First-principles data

cubic Pt7Al (space group Fm-3m, #225), +1% [111] uniaxial strain by r2SCAN+SOC => strain energy E_s 1.172 meV per atom, uniaxial normal stress (compression negative) 2.426 GPa
trigonal Mo2Pt3 (space group P3m1, #156), at 12 GPa by MACE-MPA-0 (machine-learned potential) => atomic volume 14.8 Å^3/atom
full-Heusler Co2FeAl by AM05 => electronic DOS in a window of about ±0.2 eV centered on the Fermi energy 0.309 states/eV per atom, ⟨v_F⟩ 5.563 10⁵ m/s, spin polarisation in the vicinity of the Fermi level 42.33 %, maximum site-projected spin moment 2.678 μ_B; vs observed: CoFe0.5Al0.5 (Pm-3m): ordered moment = 2.68 μB (film, 10 nm, for Fe, 300 K, XMCD sum rules)
orthorhombic PtNO2F6 (space group Cmmm, #65), uniaxially strained by +1.6% along [010], zero transverse strain by r2SCAN+D3(BJ) => mean nearest-neighbour distance 1.673 Å, d_min(F–first shell) 1.896 Å, distance from F to its farthest first-shell neighbor 1.913 Å
tetragonal H4Pb2CuO4Br2 (space group P4mm, #99), cell parameters taken from H4Pb2CuO4Cl2 by PBEsol (remark: doubtful: two programs disagree under PBEsol) => spin polarisation in the vicinity of the Fermi level -44.51 %
tetragonal HfPd2In (space group P4/mmm, #123), -1.5% [100] uniaxial strain by r²SCAN => electronic DOS in a window of about ±0.2 eV centered on the Fermi energy 0.455 states/eV per atom, ⟨v_F⟩ 4.539 10⁵ m/s, strain energy E_s 1.210 meV per atom, uniaxial normal stress (compression negative) -1.327 GPa
hexagonal TaCuSi (space group P6_3/mmc, #194) by r²SCAN => elastic tensor component C33 254.2 GPa, elastic tensor component C44 129.6 GPa, Voigt-Reuss-Hill Poisson ratio ν_VRH 0.282, polycrystalline longitudinal sound velocity 5.633 km/s, transverse elastic wave velocity in the polycrystal 3.101 km/s, Debye temperature (elastic) 426.1 K
orthorhombic Co5SnAs2 (space group Immm, #71) by MACE-MPA-0 (machine-learned potential) => atomic volume 13.5 Å^3/atom
tetragonal MnPd5Sb (space group P4/mmm, #123) by PBEsol => density 10.39 g/cm³, mean nearest-neighbour distance 2.661 Å, a-axis length 3.952 Å, cell parameter along the c axis 7.250 Å, d_avg (Pd site to first-shell neighbours) 2.740 Å
triclinic Sr4PSbICl (space group P-1, #2), P2/m configuration by PBEsol => atomic volume 34.3 Å^3/atom
tetragonal SO3 (space group P-42_1c, #114) by rev-vdW-DF2 => calculated smallest direct gap 5.127 eV
hexagonal ZrMo6P4 (space group P-6m2, #187) by r²SCAN => atomic volume 14.8 Å^3/atom